{"formula": "CaMnAu2", "sg": "Fm-3m", "xc": "SevenNet-l3i5 (machine-learned potential)", "volume [Å³/atom]": 20.5}
{"formula": "strontium metasilicate (SrSiO₃)", "sg": "Pm3̄m, cubic", "case": "biaxially strained by -1% in the (001) plane", "xc": "DFT-HSE06", "remark": "doubtful", "hole mass (harmonic mean over directions) [m_e]": 0.873}
{"formula": "Cs2AgBr7", "sg": "I4/mmm", "xc": "DFT-HSE06", "theoretical smallest direct gap [eV]": 1.371}
{"formula": "yttrium scandium indium nitride (YSc₂In₃N₆)", "sg": "Cm, monoclinic", "xc": "DFT-r2SCAN", "remark": "doubtful", "hole mass (harmonic mean over directions) [m_e]": 0.701}
{"formula": "Ni₃ZnAl₂ intermetallic", "sg": "P4/mmm, tetragonal", "xc": "vdW-DF-C09", "remark": "doubtful: it includes the strain energy of another functional's geometry", "energy of formation [eV/atom]": -0.53}
{"formula": "CoNi₄Fe₃ intermetallic", "sg": "I4/mmm, tetragonal", "case": "with the lattice vectors of CoPt₄Fe₃", "xc": "v2-sregTM", "remark": "doubtful: the cells may be in different spin or electronic states, so their differences needn't come from the stated change", "density of states within about 0.4 eV of the Fermi level [states/eV per atom]": 0.888, "spin polarisation near the Fermi level [%]": -49.39}
{"formula": "BeCd₃TeSe₃", "sg": "R3m, rhombohedral", "xc": "DFT (LDA)", "energy of formation [eV/atom]": -0.51}
{"formula": "Hf₄InC₂As", "sg": "P6̄m2, hexagonal", "xc": "DFT-r2SCAN", "reflectance at 589 nm [%]": 43.30, "refractive index at 589 nm": 3.270, "extinction coefficient at 589 nm": 2.199, "refractive index at 193 nm": 1.909, "extinction coefficient at 193 nm": 2.016}
{"formula": "C14H20AuF12N2O2", "sg": "P2/c", "xc": "r2SCAN+D3(BJ)", "energy of formation [eV/atom]": -0.71}
{"formula": "Ge13C3", "sg": "R3m", "xc": "PET-MAD-S 1.6 (machine-learned potential)", "energy of formation [eV/atom]": 0.43}
{"formula": "ordered Mg₀.₂₅Hg₀.₅Zn₀.₂₅Te", "sg": "R3m, rhombohedral", "xc": "DFT-PBEsol", "density of states within about 0.2 eV of the Fermi level [states/eV per atom]": 0.454}
{"formula": "CrRh intermetallic", "sg": "Pm3̄m, cubic", "xc": "DFT-r2SCAN", "density [g/cm³]": 9.315, "mean distance to the nearest neighbour [Å]": 2.618, "lattice constant a [Å]": 3.023, "shortest distance from Rh to another atom [Å]": 2.618}
{"formula": "magnesium copper aluminum telluride (Mg₂CuAlTe₄)", "sg": "I4̄2m, tetragonal", "xc": "DFT-r2SCAN", "lowest optical phonon at the zone centre (negative if imaginary) [cm⁻¹]": 54.28}
{"formula": "B₆NP₄As", "sg": "P3m1, trigonal", "case": "under 5 GPa pressure", "xc": "DFT-HSE06", "volume [Å³/atom]": 10.7}
{"formula": "CGe₁₃Si₂", "sg": "P3m1, trigonal", "case": "biaxially strained by +2% in the (0001) plane", "xc": "PET-MAD-S 1.6 (machine-learned potential)", "energy relative to the unstrained cell [meV/atom]": 8.497, "mean in-plane stress, positive in tension [GPa]": 3.086}
{"formula": "MnPd", "sg": "P4/mmm", "case": "at 3 GPa", "xc": "rVV10", "remark": "not the ground state", "volume [Å³/atom]": 15.0, "observed": "MnPd (P4/mmm) at ambient pressure: volume 14.84 Å³/atom (diffraction)"}
{"formula": "Mg₃HfTi₂Ag₆ intermetallic", "sg": "Cmmm, orthorhombic", "case": "+2% uniaxial strain parallel to [100]", "xc": "DFT (LDA)", "net moment [μB/atom]": 0.08}
{"formula": "W3Pb", "sg": "Pm-3n", "xc": "LDA (VWN)", "density of states within about 0.2 eV of the Fermi level [states/eV per atom]": 0.598}
{"formula": "Zn2PSb3", "sg": "Cmc21", "xc": "DFT-r2SCAN", "volume [Å³/atom]": 27.4}
{"formula": "ordered ScVSi₀.₅Ge₀.₅", "sg": "I4mm, tetragonal", "xc": "GAM", "energy of formation [eV/atom]": -0.52}
{"formula": "L12 uranium trialuminide", "xc": "DFT-HSE06", "remark": "not the ground state; doubtful", "lowest optical phonon at the zone centre (negative if imaginary) [cm⁻¹]": 166.3}
{"formula": "Cs₃O₄F", "sg": "I4/mmm, tetragonal", "xc": "v2-sregTM", "density of states within about 0.2 eV of the Fermi level [states/eV per atom]": 1.589}
{"formula": "Ga₃AlNSb₃", "sg": "Pmm2, orthorhombic", "xc": "PBEsol+D3", "density of states within about 0.2 eV of the Fermi level [states/eV per atom]": 0.139}
{"formula": "ordered CdSe₀.₇₅Te₀.₂₅", "sg": "Cm, monoclinic", "case": "biaxially strained by +2.4% in the (100) plane", "xc": "DFT-r2SCAN", "mean electron mass [m_e]": 0.09}